DFT results

PBE+U gives Al2Fe2CaO7 (R-3c, #167) a volume of 16.8 Å³ per atom.
PBE gives a two-dimensional (2D) nanosheet of SnSb2Te4 (biaxially strained in plane by +0.75%) an electron affinity of 4.40 eV.
PBEsol predicts that SrBaPI (R3m, #160) has a mean electron effective mass of 0.44 electron masses.
LAK gives CdSiNSb (P3m1, #156) (under 1 GPa pressure) (remark: doubtful: the gap is so narrow that the bands may be crossed or inverted) a calculated smallest direct gap of 0.017 eV.
PET-MAD-S 1.6 (machine-learned potential) gives CuW (P4/nmm, #129) a volume of 14.1 Å³ per atom.
r2SCAN predicts that MoCrN2 (Pmm2, #25) (biaxially strained by -1% in the (001) plane) has a density of states within about 0.2 eV of the Fermi level of 0.590 states/eV per atom and a mean Fermi velocity of 3.662 10⁵ m/s.
PW91 predicts that a two-dimensional (2D) nanosheet of NbOTe (in the NbOSe lattice) has a density of states within about 0.2 eV of the Fermi level of 1.133 states/eV per atom.
SevenNet-l3i5 (machine-learned potential) gives CuCo (P2/m, #10) a volume of 11.4 Å³ per atom.
PET-OMat-S (machine-learned potential) gives BC8 Ge (biaxially strained by -1.5% in the (110) plane) an energy relative to the unstrained cell of 3.396 meV/atom and a mean in-plane stress, positive in tension of -1.795 GPa.
HSEsol gives FeBiO3 (R3c, #161) (biaxially strained by +2% in the (10-10) plane) a largest spin moment on one atom of 3.953 μB. Experiment gives unstrained FeBiO3 (rhombohedrally distorted perovskite, R3c) an ordered moment of 4.11 μB (single crystal, for Fe).
PBE gives a two-dimensional (2D) nanosheet of WSSe a mean in-plane Young's modulus of the sheet of 127.2 N/m.
MACE-MPA-0 (machine-learned potential) predicts that Co4IrSi10 (C2/m) has a shear modulus (Hill average) of 54.05 GPa and a Young's modulus (Hill average) of 147.3 GPa.
PET-MAD-S 1.6 (machine-learned potential) gives Nb2CSi (R-3m) (at 15 GPa) a volume of 13.2 Å³ per atom.
MACE-MPA-0 (machine-learned potential) gives NiZrHf2Si4 (Pm, #6) (+2% [010] uniaxial strain) a volume of 16.3 Å³ per atom.
PBEsol predicts that FeCo3B4 (Cm) has a mean distance from the Co site to its 7 nearest neighbours of 2.094 Å.
HSE06+D3(BJ) gives GaInPAs (P3m1, #156) (under 3 GPa pressure) a calculated smallest direct gap of 0.855 eV.
MACE-MPA-0 (machine-learned potential) gives TaVO2Se2 (Cmmm, #65) a volume of 17.0 Å³ per atom.
PBEsol predicts that TiHfSiN (R3m) has a volume of 13.5 Å³ per atom.
PBEsol predicts that NbSi7C4Ge4 (P3m1, #156) has a density of 4.447 g/cm³, a mean distance to the nearest neighbour of 2.078 Å, a lattice constant a of 3.005 Å, a lattice constant c of 29.98 Å and a mean distance from the Nb site to its 10 nearest neighbours of 2.879 Å.
LDA gives TiSnPb2O6 (P4/mmm, #123) a lattice constant a of 3.965 Å, a lattice constant c of 7.887 Å, a density of 9.068 g/cm³ and a mean distance to the nearest neighbour of 2.111 Å.
optB88-vdW+U gives HgCuAuI4 (P222, #16) (in the AgCuHgI4 lattice) a mean electron effective mass of 0.15 electron masses.
LDA gives Sn8AgPd (C222, #21) (remark: doubtful: it includes the strain energy of another functional's geometry) a formation energy of -0.11 eV per atom.
LDA gives ThCN (C2/m, #12) (biaxially strained by +2% in the (100) plane) a calculated band gap of 1.92 eV.
optB88-vdW predicts that PtTiS4 (P-3m1, #164) (remark: doubtful: the gap is so narrow that the bands may be crossed or inverted) has a calculated smallest direct gap of 0.334 eV.
r2SCAN gives BaS (P6_3/mmc, #194) (starting model isostructural with NiAs) an energy relative to the rocksalt structure of 104.0 meV/atom.
SevenNet-0+D3(BJ) (machine-learned potential) predicts that GaInAl2Se6 (R3, #146) has a shear modulus (Hill average) of 19.34 GPa, a Young's modulus (Hill average) of 53.58 GPa, an elastic constant C11 of 116.7 GPa, an elastic constant C12 of 78.07 GPa, an elastic constant C13 of 52.97 GPa and an elastic constant C33 of 105.2 GPa.
LAK gives IrCo2Ni (P3m1) (+1% uniaxial strain along [1-100]) a calculated band gap of 0.00 eV.
MACE-MPA-0 (machine-learned potential) predicts that HfTiVN3 (I4mm) (-2.4% biaxial strain in the (001) plane) has a volume of 9.9 Å³ per atom.
LDA gives a two-dimensional (2D) nanosheet of Ge4S5Se3 a calculated band gap of 0.00 eV.
LDA predicts that Ag (R-3m, #166) has a density of states within about 0.2 eV of the Fermi level of 0.274 states/eV per atom and a mean Fermi velocity of 13.18 10⁵ m/s.
PBE0 gives CdZnSi2O6 (R3) a calculated smallest direct gap of 5.776 eV.
PBEsol predicts that La2TiGaO6 (P4/mmm) (at 20 GPa) has a volume of 10.8 Å³ per atom.